Computed values

Nb$_3$S$_8$Ta (100) (space group Cmmm, no. 65), thickness t = 12.7 Å by r²SCAN -> DOS within ~0.2 eV of E$_F$ 0.612 states/eV per atom
cubic F$_2$Sr (111) (space group Fm-3m, no. 225), thickness t = 16.6 Å by LDA (remark: doubtful: it includes the strain energy of another functional's geometry) -> specific surface energy 0.5 J/m^2 [measured: surface energy = 0.356 J/m² (single crystal, (111) face, cleavage)]
fcc Au by r²SCAN -> average volume per atom 18 Å³/atom [measured: volume = 16.96 Å³/atom (diffraction)]
zinc-blende AlAs (space group F-43m) by PBE -> average volume per atom 24 Å³/atom [measured: volume = 22.67 Å³/atom (diffraction)]
Tl2PbSnTe4, (100) film, about 7 Å thick ({0001} on the underlying hexagonal axes) by PBEsol -> work function φ 4.4 eV
Ti2Mo2CN (space group I-4m2), (100) surface, 6.3 Å film by PBEsol -> average nearest-neighbour interatomic distance 2.003 Å, z$_{max}$ − z$_{min}$ of the slab's atomic positions 4.587 Å, separation of the closest pair of atoms 1.962 Å
InN$_4$Sc$_3$ (space group Pmm2, no. 25) by PBE -> a-axis lattice constant 3.749 Å, unit-cell parameter b 4.583 Å, cell parameter along the c axis 6.509 Å, D$_{calc}$ 4.540 g/cc, average nearest-neighbour interatomic distance 2.151 Å, average distance from In to its 5 nearest neighbors 2.245 Å
NaSbTe$_2$ (11-20) (space group P3m1, no. 156), thickness t = 15.6 Å by r²SCAN (remark: doubtful: it includes the strain energy of another functional's geometry) -> specific surface energy 0.0 J/m^2
O$_8$Si$_2$TaY (space group I-4m2, no. 119) by PBE -> average volume per atom 11 Å³/atom
Heusler Ag$_2$LiSn, Hf-for-Sn substitution, sublattice concentration 1/8 by PBE+rVV10L (remark: doubtful: it includes the strain energy of another functional's geometry) -> energy of substitution 1.7 eV
Al$_5$N$_2$P$_3$ (11-20) (space group R3m, no. 160), thickness t = 7.2 Å by r²SCAN -> theoretical E$_g$^dir 2.045 eV
Janus PtSSe (space group P3m1), sheet, 1 layer by PBE (remark: doubtful: it includes the strain energy of another functional's geometry) -> formation energy per atom -0.4 eV per atom
trirutile F$_6$Li$_2$Ti, Fe-for-Ti substitution, sublattice concentration 1/4 by PBE -> energy of substitution 7.5 eV
θ-Al$_2$Cu (101) (space group I4/mcm, no. 140), thickness t = 9.4 Å by PBEsol -> DOS within ~0.2 eV of E$_F$ 0.413 states/eV per atom
SSeW, neutral S-on-W antisite in a sheet, simulation box of 36 atoms by r²SCAN (remark: doubtful) -> E$_{vac}$ − E$_{VBM}$ 4.9 eV
O$_2$Ti-II (100) (space group Pbcn, no. 60), thickness t = 4.5 Å by PBEsol -> E$_{vac}$ − E$_{CBM}$ 4.8 eV [measured: O2Ti (rutile, P42/mnm): electron affinity = 4 eV]
Ge$_3$Sn (space group P3m1, no. 156), Mn-for-Ge substitution (next to 1 Ge and 3 Sn), sublattice concentration 1/27 by PBEsol -> a-axis lattice constant 4.117 Å, cell parameter along the c axis 6.949 Å, average distance from the dopant site to its 4 nearest neighbors 2.521 Å, volume change per atom -0.646 %
MoNbSe$_8$W$_2$ (space group Pmm2, no. 25) by PBE+D3(BJ) -> average volume per atom 20 Å³/atom
Mo$_2$SSe$_3$Te$_4$W$_2$, sheet by PBEsol (remark: doubtful: it includes the strain energy of another functional's geometry) -> formation energy per atom -0.4 eV per atom
MoSe$_2$, Nb-for-Mo substitution in a sheet, 25% Nb doping by SCAN -> work function φ 5.7 eV
AlAs$_4$Ga$_2$In (space group P-4m2, no. 115), neutral missing As atom (next to 2 Ga and 2 In), simulation box of 64 atoms by r²SCAN -> total spin moment m$_s$ of the cell 1 μ_B, maximum atom-resolved spin moment 0.083 μ_B
BiCu$_2$Sn (space group P-6m2, no. 187) by PBE -> a-axis lattice constant 4.323 Å, cell parameter along the c axis 5.147 Å
zinc-blende AsGa by PBEsol -> a-axis lattice constant 5.662 Å, average nearest-neighbour interatomic distance 2.452 Å, average distance from As to its 4 nearest neighbors 2.452 Å [measured: a = 5.65 Å (unstrained)]
B2 CoFe (space group Pm-3m) by PBEsol -> Fermi velocity averaged over the Fermi surface 4.009 10⁵ m/s, spin polarisation in the vicinity of the Fermi level -55.24 %, maximum atom-resolved spin moment 2.766 μ_B [measured: ordered moment = 2.8 μB (for Fe, ordered alloy, approximate, neutron diffraction and magnetization)]